First-principles data

Within DFT-PBE, Zn4S3Se [#156] is found to have a unit cell dimension a of 3.894 Å and a lattice parameter c of 12.76 Å.

zinc blende aluminium nitride was studied in HSE06@PBE, where its calculated min. direct gap equals 5.509 eV. In experiments on AlN (F-43m), the smallest direct gap is 5.93 eV (film, spectroscopic ellipsometry).

Pb_Sb in A15 Ta3Sb (1 out of 8) was studied in PET-OMAD-S (machine-learned potential), where its substitution energy equals 1.53 eV.

NiPd3Ge2Si2 [#6] was studied in DFT-r2SCAN, where its DOS within ~0.4 eV of EF equals 0.274 states/eV per atom.

AlB5O [C2/m] was studied in DFT-r2SCAN, where its CBM effective mass equals 0.36 m0.

The (001) surface plane of W2Mo [#69] (thickness t = 6.7 Å) was studied in PW91, where its surface energy γ equals 3.21 J/m².

Sb substituting for Te in Te [P3121] (1 in 27) was studied in PBEsol+D3(BJ) (remark: doubtful: it includes the strain energy of another functional's geometry), where its substitution energy equals -0.28 eV.

Within DFT-PBE, YSc2In2N5 [#12] is found to have a unit cell dimension a of 10.82 Å, a length of lattice vector b of 3.324 Å, a lattice parameter c of 8.117 Å, a crystallographic density Dx of 6.213 g cm⁻³, an average nearest-neighbor distance of 2.288 Å and a lattice parameter β (conventional cell) of 118.9 deg.

A two-dimensional crystal of 2H-stannic sulfide (number of layers: 1) was studied in PBE+D3(BJ), where its ΔHf equals -0.45 eV per atom.

The (010) surface plane of Be2CdZnTe3Se [#8] (thickness t = 6.2 Å) was studied in HSE06@PBE, where its calculated E_gap equals 2.34 eV.

F_O (2-fold site) in Al2H3P3O9 [#176] (1 out of 18) was studied in HSE06@PBE (remark: doubtful), where its calculated widest band gap in the vicinity of the Fermi level equals 2.887 eV.

Cd4SeS2Te [#6] was studied in DFT-r2SCAN, where its largest normal-mode wavenumber at the simulation cell's Brillouin-zone center equals 272.1 cm-1 and its mixing enthalpy with respect to Pmm2 Cd4S3Te and Pmm2 Cd4Se3Te equals 0.351 meV atom⁻¹.

Within DFT (LDA), the (100) surface plane of TiMo [#65] (thickness t = 4.8 Å) is found to have a DOS within ~0.2 eV of EF of 1.284 states/eV per atom.

The (110) surface plane of dipotassium triselenide [#36] (thickness t = 12.0 Å) was studied in HSE06@PBE, where its ionization potential (IP) equals 4.79 eV.

Within LAK, Sb_Ge (site 3 of 4) in Ge2Si [#2] (1 out of 16) (remark: doubtful: it includes the strain energy of another functional's geometry) is found to have a substitution energy of 1.08 eV.

A15 vanadium-gallium was studied in DFT-PBEsol (remark: doubtful), where its DOS within ~0.4 eV of EF equals 1.491 states/eV per atom and its spin polarisation near the Fermi level equals -4.20 %.

Within DFT-PBEsol, neutral Va_N (site 5 of 5) in Zr8C3N5 [#1] (32 atoms per supercell) is found to have a DOS within ~0.4 eV of EF of 0.269 states/eV per atom.

Within r2SCAN+D3(BJ), Ga2SeS [P3m1] is found to have a CBM effective mass of 0.55 m0.

Within DFT-PBEsol, Cs2RbAgF6 [#225] is found to have a unit cell dimension a of 9.336 Å.

The (110) surface plane of HfSnS4 [#74] (thickness t = 5.1 Å) was studied in DFT-PBE, where its electron affinity (EA) equals 4.87 eV.

sodium metagermanate [#36] was studied in DFT-PBEsol, where its average volume per atom equals 13.9 Å^3/atom. In the lab, it shows a volume of 13.83 Å³/atom (diffraction).

Within DFT-PBEsol, N_C (site 3 of 6) in SnSi5C6 [#156] (5.56% N-doped) is found to have a calculated widest band gap in the vicinity of the Fermi level of 0.378 eV and a calculated highest occupied to lowest unoccupied eigenvalue gap of 0.000 eV.

F substituting for O (site 2 of 3) in KLaTi2O6 [Amm2] (8.33% F) was studied in PBEsol+U (remark: doubtful: the moment doesn't fit the electron count, so bands are partly filled on this k-mesh), where its calculated widest band gap in the vicinity of the Fermi level equals 2.324 eV and its calculated highest occupied to lowest unoccupied eigenvalue gap equals 0.000 eV.

Within PET-OMat-S (machine-learned potential), TiVSi4 [P2/c] is found to have a ΔHf of -0.52 eV per atom.